Calculated properties

crystal  space group  system  method  result  observed
monoclinic Mo2NiSi4Ti  Pm  -1% uniaxial strain parallel to [100]  GGA-PBE  a-axis lattice constant 4.722 Å; lattice parameter b 4.326 Å; cell length c 5.445 Å; ρ 6.198 g/cm³; average distance from each atom to its closest neighbor 2.418 Å; shortest Ni–neighbor distance in the first coordination shell 2.312 Å  -
tetragonal SiSmZn  P4/nmm  -  GGA-PBE  a-axis lattice constant 4.225 Å; cell length c 7.065 Å; ρ 6.419 g/cm³; average distance from each atom to its closest neighbor 2.773 Å; shortest Si–neighbor distance in the first coordination shell 2.613 Å; longest Si–X distance (X = first-shell neighbor) 2.613 Å  -
Mo2CoS4  C2/m  -1.5% biaxial strain in the (010) plane  GGA-PBE  a-axis lattice constant 12.20 Å; lattice parameter b 3.233 Å; cell length c 5.832 Å; ρ 6.025 g/cm³; average distance from each atom to its closest neighbor 2.315 Å; shortest Mo–neighbor distance in the first coordination shell 2.363 Å  Mo2CoS4 (C2/m): a = 13.091, b = 3.277, c = 5.897 Å (diffraction, on the paper's own axes)
delta-MoN  P63mc  -  GGA-PBE  a-axis lattice constant 5.745 Å; cell length c 5.672 Å; ρ 9.009 g/cm³; average distance from each atom to its closest neighbor 2.150 Å; shortest Mo–neighbor distance in the first coordination shell 2.136 Å; longest Mo–X distance (X = first-shell neighbor) 2.228 Å  a = 5.725, c = 5.608 Å (hexagonal, N superlattice); MoN (hexagonal): density = 9.2 g/cm³ (298 K)
InNbS4  P-6m2  +1% uniaxial strain along [11-20]  PBE+D3(BJ)  a-axis lattice constant 3.396 Å; cell length c 11.97 Å; ρ 4.633 g/cm³; average distance from each atom to its closest neighbor 2.542 Å; shortest Nb–neighbor distance in the first coordination shell 2.486 Å; longest Nb–X distance (X = first-shell neighbor) 2.493 Å  -
hcp Mg  P63/mmc  -1.2% isotropic strain within the (11-20) plane  GGA-PBEsol  a-axis lattice constant 3.147 Å; cell length c 5.109 Å; ρ 1.823 g/cm³; average distance from each atom to its closest neighbor 3.139 Å; shortest Mg–neighbor distance in the first coordination shell 3.139 Å; longest Mg–X distance (X = first-shell neighbor) 3.197 Å  unstrained Mg (P63/mmc): a = 3.2, c = 5.2 Å; unstrained Mg (hex, P63/mmc): density = 1.74 g/cm³
monoclinic Fe2Ge2O7  C2/m  -  PBE+U  a-axis lattice constant 6.291 Å; lattice parameter b 8.668 Å; cell length c 4.956 Å; conventional unit-cell parameter β 102.0 degrees  -
trigonal ordered W0.5Mo0.5Se2  P-3m1  -  rVV10  a-axis lattice constant 3.354 Å; cell length c 26.31 Å; ρ 7.720 g/cm³; average distance from each atom to its closest neighbor 2.571 Å  -